AM05 predicts that Cr₂₃C₆ (Fm3̄m, no. 225) has a volume per atom of 9.8 Å³ per atom. As measured, it has a volume of 10.41 Å³/atom (diffraction).
PBEsol predicts that sphalerite (ZnS) has a volume per atom of 19.2 Å³ per atom. In the lab, ZnS (F-43m) shows a volume of 19.09 Å³/atom (diffraction).
r²SCAN-L predicts that Nb₅Ga₃ (I4/mcm, no. 140) has a volume per atom of 16.9 Å³ per atom. As measured, Nb5Ga3 (I4/mcm) has a volume of 16.78 Å³/atom (diffraction).
r2SCAN predicts that sulvanite Cu₃NbSe₄ has a volume per atom of 22.7 Å³ per atom.
optB86b-vdW predicts that sodium beta-alumina (NaAl₁₁O₁₇) has a volume per atom of 10.7 Å³ per atom. Measurements on it find a volume of 10.53 Å³/atom (diffraction).
RPBE gives Ba2YGaTe5 (Cmc21) a volume per atom of 38.6 Å³ per atom. When it is measured, the volume is 34.73 Å³/atom (153 K, diffraction).
HSE06+D3 predicts that YAg (Pm-3m) has a volume per atom of 22.7 Å³ per atom. When YAg (Pm-3m) is measured, the volume is 23.52 Å³/atom (diffraction).
HSE06 gives D024 TiPd₃ a volume per atom of 14.7 Å³ per atom. Experimentally, TiPd3 (Pm-3m) has a volume of 13.94 Å³/atom (diffraction).
r2SCAN gives ordered GaSn₀.₅Ge₀.₅S₃ (Fdd2, no. 43) a volume per atom of 24.4 Å³ per atom. Experimentally, it has a volume of 23.79 Å³/atom (298 K, diffraction).
HSEsol gives stibnite Sb₂S₃ (Pnma, no. 62) a volume per atom of 24.2 Å³ per atom. As measured, Sb2S3 (Pnma) has a volume of 24.33 Å³/atom (225 K, diffraction).
HSE06+D3 gives rocksalt AgF (Fm3̄m, no. 225) a volume per atom of 14.9 Å³ per atom. As measured, it has a volume of 14.89 Å³/atom (diffraction).
r2SCAN predicts that C15 NbCo₂ has a volume per atom of 13.0 Å³ per atom. When it is measured, the volume is 12.95 Å³/atom (diffraction).
r²SCAN+rVV10 gives zircon-type ScPO₄ a volume per atom of 10.4 Å³ per atom. When ScPO4 (I41/amd) is measured, the volume is 10.43 Å³/atom (diffraction).
PBE0 gives C15 ZrCr2 (Fd-3m) a volume per atom of 18.0 Å³ per atom. As measured, ZrCr2 (Fd-3m) has a volume of 15.65 Å³/atom (diffraction).
RPBE gives C15 HoIr₂ a volume per atom of 18.3 Å³ per atom. In the lab, HoIr2 (Fd-3m) shows a volume of 17.60 Å³/atom (diffraction).
HSE06 gives orthorhombic CaSiN₂ a volume per atom of 12.1 Å³ per atom. When it is measured, the volume is 12.11 Å³/atom (150 K, diffraction).
optB86b-vdW gives RbBiGeS4 (P21/c) a volume per atom of 26.9 Å³ per atom. In experiments on it, the volume is 27.41 Å³/atom (153 K, diffraction).
vdW-DF3-opt2 gives Re₂O₇ (P2₁2₁2₁, no. 19) a volume per atom of 14.3 Å³ per atom. Measurements on it find a volume of 14.38 Å³/atom (diffraction).
HSE06+D3 predicts that CaCu5-type LaNi5 (P6/mmm) has a volume per atom of 13.6 Å³ per atom. As measured, it has a volume of 14.46 Å³/atom (diffraction).
RPBE gives AlO(OH) (Pmn21) a volume per atom of 7.5 Å³ per atom. Experimentally, it has a volume of 7.05 Å³/atom (diffraction).
revPBE gives Nb₂AlC MAX phase (P6₃/mmc, no. 194) a volume per atom of 14.8 Å³ per atom.
B3LYP predicts that TlAgSe₂ (P3̄1m, no. 162) has a volume per atom of 61.4 Å³ per atom. Experiment gives it a volume of 28.01 Å³/atom (diffraction).
LAK gives Pb₂Nb₂O₃(SeO₃)₄ (C2/c, no. 15) a volume per atom of 16.1 Å³ per atom. In the lab, Pb2Nb2O3(SeO3)4 (C2/c) shows a volume of 15.45 Å³/atom (293 K, diffraction).
HSE06 predicts that TaCl₃ (C2/m, no. 12) has a volume per atom of 27.1 Å³ per atom. Measurements on TaCl3 (Fd-3m) find a volume of 41.17 Å³/atom (diffraction).